Formula; Symmetry; Case; measured; Method; Remark; Result
CuSnO2; P4mm, no. 99; nanosheet, 3 monolayers; -; PBE+D3(BJ); -; "mean distance to the nearest neighbour 2.028 Å; height between the outermost atoms 9.973 Å; mean spacing of the layers 4.221 Å"
L10 PdPt; -; -; -; AM05; doubtful; density of states within about 0.4 eV of the Fermi level 1.576 states/eV per atom
TaSiC2; P3m1, no. 156; N-for-C substitution (N_C) (next to 3 Si and 1 Ta), doped with 25% nitrogen, biaxially strained by +4.5% in the ordered crystal's own (0001) plane; -; GGA-PBEsol; -; density of states within about 0.4 eV of the Fermi level 0.433 states/eV per atom
Mg3H2Cl4; -; (100) film, about 7 Å thick (on the ordered crystal's own axes), with Br for the outermost Cl; -; HSE06@PBE; -; computed smallest direct gap 5.448 eV
Cs2SnI6; Fm-3m, no. 225; neutral Cs vacancy (V_Cs), relative to the pure elements, supercell of 36 atoms; -; GGA-PBEsol; doubtful: it includes the strain energy of another functional's geometry; formation energy 4.68 eV
WMoS3Te; Pm; sheet, 2 layers; -; PET-OMat-S+D3(BJ) (machine-learned potential); -; cleavage energy 0.56 J/m²
Sr2HfTiO6; I4/m; Nb substituting for Hf, 1 in 4; -; GGA-PBE; doubtful: the moment doesn't fit the electron count, so bands are partly filled on this k-mesh; "net spin moment of the cell 0.545 μB; largest spin moment on one atom 0.166 μB"
TiW(010) slab; Cmmm, no. 65; 11.4 Å thick film; -; GGA-PBEsol; -; density of states within about 0.2 eV of the Fermi level 1.437 states/eV per atom
Ta2O5; Cmmm; (010) surface, 6.5 Å film; bulk Ta2O5 (phase not stated): band gap = 3.9 eV; GGA-PBE; -; computed band gap 2.01 eV
PtPdGeSi; Pmn2_1, no. 31; -; -; GGA-PBEsol; -; "lattice constant a 3.579 Å; lattice constant b 5.686 Å; lattice constant c 6.058 Å; density 10.84 g/cm³; mean distance to the nearest neighbour 2.450 Å; shortest distance between two atoms 2.421 Å"
PtNi2Al3; Cmmm, no. 65; -; -; SCAN; -; density of states within about 0.4 eV of the Fermi level 0.380 states/eV per atom
InGaScAlO6; Cm, no. 8; -; -; SCAN; -; hole mass (harmonic mean over directions) 1.921 m_e
AuGaAl; I-4m2; neutral Au-on-Ga antisite, under +4.5% of biaxial strain in the (001) plane, 24-atom cell, from the pure elements; -; GGA-PBEsol; -; formation energy 0.37 eV
TiMo3Se3Te5; P3m1; Bi substituting for Se (site 3 of 3), 1 in 9; -; rev-vdW-DF2; -; density of states within about 0.4 eV of the Fermi level 0.341 states/eV per atom
Ga2NAs(110) slab; C2/m, no. 12; 10.2 Å thick film; -; GGA-PBE; -; density of states within about 0.2 eV of the Fermi level 0.383 states/eV per atom
GaPO4(100) slab; I-4, no. 82; 9.9 Å thick film; bulk GaPO4 (P3121): band gap = 7.1 eV; r²SCAN; -; computed smallest direct gap 3.836 eV